DFT results

[DFT-PBEsol] scheelite-type GdAsO4: mean atomic volume = 12 Å³/atom
[PET-OMat-S (machine-learned potential)] trigonal B6PBi3Sb2 (P3m1): elastic tensor component C44 = 59.33 GPa, Poisson's ratio (Hill) = 0.207, polycrystalline P-wave velocity = 5.021 km s⁻¹, polycrystalline shear wave velocity = 3.050 km s⁻¹, Debye temperature derived from elastic moduli = 379.0 K
[PBEsol+D3(BJ)] As4Al2NSb5 (Pm): D(E) averaged from about 0.4 eV below to about 0.4 eV above EF = 0.260 states/eV per atom
[HSE06+D3] orthorhombic In2O2ClBr (Pmm2) (remark: doubtful): hole effective mass (harmonic mean over directions) = 0.833 mₑ
[HSEsol] tetragonal MgSc2Rh (P4/mmm): D(E) averaged from about 0.2 eV below to about 0.2 eV above EF = 0.388 states/eV per atom
[DFT-r2SCAN] In3Al2Ga2N2As5 (Cm): computed band gap = 0.0 eV
[DFT-PBEsol] rhombohedral NiCuCl6 (R-3): mean atomic volume = 19 Å³/atom
[DFT-HSE06] trigonal TaNbVN3 (P3m1), +1.5% biaxial strain in the (0001) plane: computed band gap = 0.0 eV
[DFT (LDA)] C6H8I4Hg2N2 (P-1) (remark: doubtful: it includes the strain energy of another functional's geometry): formation energy from the elements = -0.3 eV per atom
[r2SCAN+D3(BJ)] orthorhombic C7F9N (Fdd2): calculated density = 2.115 g/cm3, nearest-neighbor distance averaged over all atoms = 1.329 Å, cell parameter a = 15.25 Å, lattice parameter b = 15.81 Å, c = 7.009 Å, F-site bond distance averaged over the first neighbor shell = 1.334 Å
[WC+SOC] cubic CaAg (Pm-3m): D(E) averaged from about 0.2 eV below to about 0.2 eV above EF = 0.768 states/eV per atom, mean Fermi speed = 5.975 10⁵ m/s
[TASK] davemaoite (CaSiO3) (Pm-3m): me* = 0.41 mₑ
[CHGNet 0.3.0 (machine-learned potential)] cubic Fe (Fm-3m): mean atomic volume = 11 Å³/atom [measured: volume = 11.58 Å³/atom (diffraction)]
[DFT-r2SCAN] rhombohedral MnO (R-3m), -3.6% biaxial strain in the (0001) plane: total magnetic moment per atom = 0.0 Bohr magnetons per atom
[DFT-HSE06] trigonal Ca3SeTe2 (P-3m1): computed band gap = 2.3 eV
[PBEsol+DMFT] tetragonal TiMnAg6 (P4/mmm), on the lattice of TiMnPd6: maximum PM-phase persistent d-shell moment = 3.729 μB, maximum short-time (τ = 0) d-shell moment = 3.794 μB